formula & space group & case & theory & remark & result & lab value \\
\hline
HfCs$_{2}$Br$_{5}$I & I4mm, No. 107 & -1% (110) biaxial strain & r2SCAN meta-GGA & - & cell volume per atom 38 Å³/atom & - \\
RuYPO & P4/nmm, No. 129 & +1% (001) biaxial strain & HISS & - & density of states N(E) averaged over approximately E$_{F}$ ± 0.2 eV 0.229 states/eV per atom & - \\
RhNiAgIn3 & Amm2 & -1% biaxial strain in the (001) plane & DFT (PBEsol) & doubtful & elastic strain energy 2.150 meV per atom & - \\
VO & F-43m & - & N12 & not the ground state & net magnetic moment μ 0.9 μB per atom & - \\
Ba3MgTa2O9 & P-3m1 & at 6 GPa & MS2 & - & m$_{e}$* 0.68 m₀ & - \\
NbTlO$_{4}$ & P2/c, No. 13 & - & r2SCAN meta-GGA & - & m$_{e}$* 0.88 m₀ & - \\
Cu2CrSe4 & I-42m & +2% uniaxial strain along [001] & r²SCAN+rVV10 & - & cell parameter a 5.373 Å; c 10.75 Å; calculated density 5.294 g/cm³; average nearest-neighbor distance 2.294 Å; min. Cu–1NN distance 2.363 Å; maximum distance from Cu to its first-shell neighbors 2.363 Å & - \\
H$_{4}$Hg$_{2}$N$_{2}$BrCl & Pmm2, No. 25 & +1.2% (001) biaxial strain & PET-OMAD-S (machine-learned potential) & - & elastic strain energy 0.541 meV per atom; average in-plane stress (σ$_{xx}$ + σ$_{yy}$)/2 (tensile > 0) 0.439 GPa & - \\
Si$_{2}$HCl$_{5}$ & P2$_{1}$/c, No. 14 & - & PET-OMAD-S+D3(BJ) (machine-learned potential) & - & lowest q = 0 optical phonon frequency ν$_{opt}$ (minus sign if imaginary) 20.40 cm-1 & - \\
Sc$_{4}$SiS$_{4}$ & Cc, No. 9 & - & PET-OMat-S (machine-learned potential) & - & cell volume per atom 20 Å³/atom & - \\
Ga$_{2}$In$_{2}$N$_{3}$As & R3m, No. 160 & - & vdW-DF-C09 & - & cell volume per atom 16 Å³/atom & - \\
C$_{4}$HP$_{5}$ & P2$_{1}$/c, No. 14 & - & DFT-LDA & doubtful: it includes the strain energy of another functional's geometry & enthalpy of formation 0.7 eV per atom & - \\
Ir$_{2}$As$_{3}$N & P2$_{1}$, No. 4 & - & SG4 & - & calculated direct gap E$_{g}$,dir 0.368 eV & - \\
In$_{8}$Cu$_{2}$AuCo & I4/mmm, No. 139 & - & HSE06 hybrid DFT & - & B$_{0}$ 73 GPa & - \\
SnPb₂STeSe & Cm & - & DFT (PBEsol) & - & B$_{0}$ 43 GPa & - \\
Co$_{2}$RhNiMg$_{4}$Sb$_{4}$ & I222, No. 23 & - & HSE06 hybrid DFT & - & density of states N(E) averaged over approximately E$_{F}$ ± 0.4 eV 0.252 states/eV per atom; spin polarisation near the Fermi level -6.42 %; highest spin moment of any atom 1.749 Bohr magnetons & - \\
Cu$_{3}$WTi$_{4}$ & P4/mmm, No. 123 & - & r2SCAN meta-GGA & - & density of states N(E) averaged over approximately E$_{F}$ ± 0.2 eV 0.770 states/eV per atom; spin polarisation near the Fermi level 2.29 %; highest spin moment of any atom 0.771 Bohr magnetons & - \\
strontium indate & Ama2, No. 40 & +1.5% (001) biaxial strain & r2SCAN meta-GGA & - & maximum distance from In to its first-shell neighbors 2.077 Å; lattice strain Δd/d$_{0}$ of the (001) planes -0.757 % & - \\
NiFe$_{3}$ & Cmmm, No. 65 & - & MACE-MPA-0 (machine-learned potential) & - & elastic Debye temperature θ$_{D}$ 432.8 K & - \\
Ca6As3P & Cm & on the lattice of Sr6As3P & r²SCAN0 & - & calculated direct gap E$_{g}$,dir 2.179 eV & - \\
Au5Sn & R32 & +3% biaxial strain in the (0001) plane & DFT (PBEsol) & - & average in-plane stress (σ$_{xx}$ + σ$_{yy}$)/2 (tensile > 0) 3.832 GPa & - \\
PtNiCo$_{2}$Mo$_{4}$ & Pmm2, No. 25 & - & SOGGA & doubtful: it includes the strain energy of another functional's geometry & enthalpy of formation -0.1 eV per atom & - \\
In$_{2}$CoSr$_{2}$O$_{6}$ & C2/m, No. 12 & - & PET-OMat-S (machine-learned potential) & - & cell volume per atom 16 Å³/atom & - \\
BZO & R$\bar{3}$, No. 148 & cell parameters taken from SrZrO$_{3}$ & DFT (PBEsol) & - & VRH shear modulus G 46.55 GPa; Young's modulus E in the Hill approximation 124.4 GPa; elastic stiffness constant C$_{11}$ 236.7 GPa; elastic stiffness constant C$_{12}$ 131.8 GPa; elastic stiffness constant C$_{13}$ 81.67 GPa; elastic stiffness constant C$_{33}$ 141.4 GPa & unstrained BaZrO3 (Pm-3m): shear modulus = 97.2 GPa (polycrystal, 96% dense, 298 K), Young's modulus = 243 GPa \\